DFT results

r²SCAN predicts that Fe2Al3Ga in C2 has a formation energy from the elements of -0.12 eV atom⁻¹.
HSE gives Pb6S5Te in C2/m a formation energy from the elements of -0.53 eV atom⁻¹.
MACE-MPA-0 (machine-learned potential) predicts that Ni2TaSi2 in I4/mmm has a formation energy from the elements of -0.49 eV atom⁻¹.
r²SCAN gives AlMnCo2 in P4/mmm a formation energy from the elements of -0.36 eV atom⁻¹. Experiment gives AlMnCo2 (alloy, Pm-3m) a formation enthalpy of -110.4 kJ/mol (298 K, high-temperature direct synthesis calorimetry).
HSE gives Ti2Ru2NiCuAl2 in P-4m2 a formation energy from the elements of -0.68 eV atom⁻¹.
PBEsol+D4 gives spinel cadmium aluminate a formation energy from the elements of -2.56 eV atom⁻¹. Experimentally, it has a formation enthalpy of -2.838 eV/atom (298 K, Kubaschewski's thermochemical tables).
vdW-DF3-opt1 predicts that LaBa3 in P-6m2 has a formation energy from the elements of 0.10 eV atom⁻¹.
LAK predicts that fergusonite LuNbO4 in C2/c (remark: doubtful: it includes the strain energy of another functional's geometry) has a formation energy from the elements of -3.54 eV atom⁻¹.
GGA-PBEsol predicts that ZnYSbO in P4/nmm has a formation energy from the elements of -1.73 eV atom⁻¹.
optB88-vdW gives Al2Y6N in Fm-3m a formation energy from the elements of -0.65 eV atom⁻¹.
r²SCAN predicts that RbY2InS4 in P-6m2 has a formation energy from the elements of -1.92 eV atom⁻¹.
DFT-LDA predicts that CdLiRbS2 in P3m1 has a formation energy from the elements of -1.13 eV atom⁻¹.
r²SCAN gives V3ZnCu in I4mm a formation energy from the elements of -0.01 eV atom⁻¹.
r²SCAN gives cadmium nitride (Cd3N2) in R-3c a formation energy from the elements of 0.44 eV atom⁻¹. When Cd3N2 (anti-Tl2O3 type, Ia-3) is measured, the formation enthalpy is 162 kJ/mol.
r²SCAN gives titanium orthosilicate (TiSiO4) in Pmc21 a formation energy from the elements of -3.04 eV atom⁻¹.
HSE predicts that ZnGe in Cm has a formation energy from the elements of 0.23 eV atom⁻¹.
RPA@r2SCAN predicts that L11-ordered CuAu has a formation energy from the elements of 0.00 eV atom⁻¹. As measured, CuAu (CuAu I, P4/mmm) has a formation enthalpy of -17.9 kJ/mol (298 K).
r²SCAN gives ordered PbS0.25Se0.5Te0.25 in Pmm2 a formation energy from the elements of -0.61 eV atom⁻¹.
HSE gives ScFrSe2 in P63/mmc a formation energy from the elements of -1.73 eV atom⁻¹.
r²SCAN gives Zn3CdO2S2 in C2 a formation energy from the elements of -1.18 eV atom⁻¹.
HSE gives RhIrBa in Imma a formation energy from the elements of -0.15 eV atom⁻¹.
GGA-PBEsol gives Ca4TiSiO8 in Cmmm a formation energy from the elements of -3.15 eV atom⁻¹.
r²SCAN predicts that Cs3OI in Pm-3m has a formation energy from the elements of -1.43 eV atom⁻¹.
LAK predicts that HfZrSn2As2 in P4mm has a formation energy from the elements of -0.37 eV atom⁻¹.
r2SCAN+SOC predicts that HfSc2Au in P4/mmm has a formation energy from the elements of -0.42 eV atom⁻¹.
N12 predicts that Al4Te2SeS in R3m (remark: doubtful: it includes the strain energy of another functional's geometry) has a formation energy from the elements of -0.36 eV atom⁻¹.
TPSS gives ordered GaAs0.8Sb0.2 in I-4m2 (remark: doubtful: it includes the strain energy of another functional's geometry) a formation energy from the elements of -0.27 eV atom⁻¹.
HSE gives titanium aluminide (TiAl) in Cm (remark: doubtful: it includes the strain energy of another functional's geometry) a formation energy from the elements of -0.35 eV atom⁻¹. In experiments on TiAl (P4/mmm), the formation enthalpy is -75.32 kJ/mol.
LAK gives NbAg2LiSe4 in P-42m a formation energy from the elements of -0.73 eV atom⁻¹.
RPA@r2SCAN gives copper(I) nitrate (CuNO3) in R-3c a formation energy from the elements of -0.18 eV atom⁻¹.
rev-vdW-DF2 predicts that Ba2Hg in I4/mmm has a formation energy from the elements of -0.44 eV atom⁻¹.
r²SCAN predicts that Cs2SeCl4Br2 in I4/mmm has a formation energy from the elements of -1.32 eV atom⁻¹.